Na₂H₂F₃(HF₂) (space group #12) was studied in hybrid DFT (HSE06), where its V/N equals 11.4 Å³/atom.
Within r²SCAN+rVV10, thallium barium telluride (Tl₂BaTe₂) (space group #166) is found to have a crystallographic density Dx of 6.97 g/cm^3 and a cohesive energy Ec of 3.42 eV/atom.
gallium antimonate (space group #109) was studied in HSEsol, where its computed bandgap energy equals 3.09 eV.
Ba₂AsO (space group #87) was studied in r²SCAN+rVV10, where its computed bandgap energy equals 0.74 eV.
CeIr₃ intermetallic (space group #166) was studied in DFT-PBE, where its V/N equals 18.1 Å³/atom. Measurements on CeIr3 (R-3m) find a volume of 17.65 Å³/atom (diffraction).
Within PBE0, BeAl2O4 (space group R3m) is found to have a formation energy per atom of -3.06 eV/atom. Experimentally, BeAl2O4 (orthorhombic, Pnma) has a formation enthalpy of -2301.2 kJ/mol, or -3.4072 eV/atom (298 K).
Within DFT (r2SCAN), potassium sodium zinc oxide (KNaZnO₂) (space group #15) is found to have a modulus of elasticity in shear of 16.9 GPa and a Young's modulus E of 46 GPa.
Within DFT (r2SCAN), manganese mercury oxide (MnHg₈O) (space group #12) (species: Hg, start: crystal) is found to have an energy to give off solid Hg of -0.03 eV per Hg atom and a mass fraction released as Hg in the first step of 95.8 %.
lithium cobalt arsenide (LiCoAs) (space group #189) was studied in DFT (r2SCAN), where its net spin moment equals 0.00 μB/atom.
Within DFT-PBE, Fe(OH)Cl (space group #26) is found to have a net spin moment of 0.00 μB/atom.
sodium calcium iron fluoride (NaCaFeF₆) (space group #149) was studied in r²SCAN+U (remark: the magnetic order is undecided), where its maximum on-site magnetic moment equals 4.11 μB, its saturation magnetic polarisation Js equals 0.00 T and its energy gain of the FM state over the most stable alternative spin configuration equals -0.4 meV per magnetic atom.
β-manganese pyrovanadate (space group #12) (gap: HSE06, wavelength: 589, thickness: 500) was studied in r²SCAN+U with independent particles and HSE06's gap, at 589 nm, where its refractive index n at 589 nm (below the direct band gap) equals 2.76 and its optical birefringence at λ = 589 nm (provided ħω is below the direct bandgap) equals 0.430.